First-principles data

crystal, space group, system, method, theoretical band gap E_g [eV], lab value
(112̄0) BaLiP surface, "P6₃/mmc, no. 194", film thickness 6.7 Å, hybrid DFT (HSE06), 0.89, -
CaO₃Sn₂, "Pnma, no. 62", "atomically thin sheet, 1-layer", HISS, 3.21, -
Fe₅Ga, "C2/m, no. 12", -, HISS, 0.00, -
(001) SiTa surface, "P2₁3, no. 198", film thickness 7.5 Å, DFT (r2SCAN), 0.00, -
(100) GaRhRuTa surface, "I4̄m2, no. 119", film thickness 8.2 Å, hybrid DFT (HSE06), 0.00, -
(110) Bi₄CaY₃ surface, "P2/c, no. 13", film thickness 11.2 Å, hybrid DFT (HSE06), 0.00, -
(110) MnMoV₂ surface, "F4̄3m, no. 216", film thickness 10.4 Å, N12, 0.00, -
(001) AuBr₄Cs₅ surface, "I4/mmm, no. 139", film thickness 18.0 Å, hybrid DFT (HSE06), 3.30, -
(101) Ir₅Mo₄V surface, "P4/mmm, no. 123", film thickness 10.8 Å, HISS, 0.00, -
HfO₁₀Sc₄Ti, "Amm2, no. 38", -, hybrid DFT (HSE06), 4.92, -
(110) CuGeHf₂ surface, "P2₁/m, no. 11", film thickness 9.0 Å, HSEsol, 0.00, -
AuCuSn3, P-1, "(110) surface, 7.6 Å film", vdW-DF-cx, 0.00, -
(110) L21 Pd₂SnY surface, -, film thickness 9.5 Å, WC, 0.00, "bulk Pd2SnY (Fm-3m): band gap = 0 eV (a metal, no gap)"
(100) SSeTeZn₃ surface, "Imm2, no. 44", film thickness 6.0 Å, HSEsol, 2.36, -
AuGa₃Y₄, "Cm, no. 8", -, DFT (PBEsol), 0.00, -
Co₂LaZn₅, -, "film, in (010) orientation,, ca. 7 Å thick, in the ordered crystal's own setting", HSEsol, 0.00, -
Zr4PtCu, -, "(100) film, about 10 Å thick, with Ti for the outermost Zr", hybrid DFT (HSE06), 0.00, -
Ti3N4, Pnma, -, evGW@r2SCAN, 0.87, Ti3N4 (phase not stated): optical gap = 0.93 eV
Sc₂Se₃, "R3̄m, no. 166", -, sX-LDA, 1.84, Sc2Se3 (Fddd): band gap = 2.13 eV
(100) CdSb₂Sr₂ surface, "Cmc2₁, no. 36", film thickness 9.5 Å, HISS, 1.18, -
(100) BIn₂P₃ surface, "I4̄m2, no. 119", film thickness 7.5 Å, PBEsol+D3, 0.00, -
(112̄0) AuLaO surface, "R3̄m, no. 166", film thickness 4.1 Å, hybrid DFT (HSE06), 1.72, -
(112̄0) La₂PdPt surface, "R3̄m, no. 166", film thickness 8.4 Å, HISS, 0.00, -
(010) PbS₂Sn surface, "C2/m, no. 12", film thickness 8.2 Å, hybrid DFT (HSE06), 1.90, bulk PbS2Sn (Pnma): optical gap = 1.05 eV
(001) Mo₅Nb₆Ru surface, "Immm, no. 71", film thickness 13.5 Å, hybrid DFT (HSE06), 0.00, -
(112̄0) CsS₂Sc surface, "R3m, no. 160", film thickness 5.7 Å, hybrid DFT (HSE06), 2.70, -
AgCu₃Ti₂, "P3m1, no. 156", -, hybrid DFT (HSE06), 0.00, -
(010) Cs₂S₄SrZn₂ surface, "C2/m, no. 12", film thickness 8.1 Å, DFT (PBEsol), 1.74, -
Mg2ZnO3, Cmc21, -, SCAN, 3.09, -
CaCuGaLa, -, "film, in (110) orientation,, ~10 Å thick, outermost Ca replaced by Ba", HISS, 0.00, -
Ag₃F₇Mn, -, "film, in (010) orientation,, ca. 11 Å thick, in the ordered crystal's own setting", vdW-DF2, 0.84, -
(112̄0) AuSbSn₂ surface, "R3m, no. 160", film thickness 4.1 Å, hybrid DFT (HSE06), 0.00, -